Simulation summary

[r2SCAN meta-GGA] orthorhombic LuAlO₃: volume per atom = 9.9 Å³ per atom
[r2SCAN+U] kusachiite (Bi₂CuO₄): volume per atom = 15.1 Å³ per atom; vs expt.: volume = 14.90 Å³/atom (diffraction)
[r2SCAN meta-GGA] MgV₂B₆ (#166): volume per atom = 8.1 Å³ per atom
[DFT (PBEsol)] Re₃OsN (#186): volume per atom = 12.5 Å³ per atom
[HSE06+D3] YInTeSe (#160): volume per atom = 29.4 Å³ per atom
[r2SCAN meta-GGA] GdScS₃ (#62): volume per atom = 21.6 Å³ per atom; vs expt.: volume = 21.24 Å³/atom (diffraction)
[r2SCAN+D4] ω-Zr (#191): volume per atom = 23.0 Å³ per atom; vs expt.: Zr (Im-3m): volume = 23.72 Å³/atom (diffraction)
[r2SCAN+U] Ca₃Cu₅O₈ (#123): volume per atom = 11.8 Å³ per atom
[r2SCAN+rVV10] Ba₂OSe (#62): volume per atom = 28.6 Å³ per atom
[r2SCAN+rVV10] wurtzite-derived Zn₂PN₃: volume per atom = 10.4 Å³ per atom
[revTPSS] YZnGa (#186): volume per atom = 19.5 Å³ per atom
[r2SCANh] OF₂ (#41): volume per atom = 15.5 Å³ per atom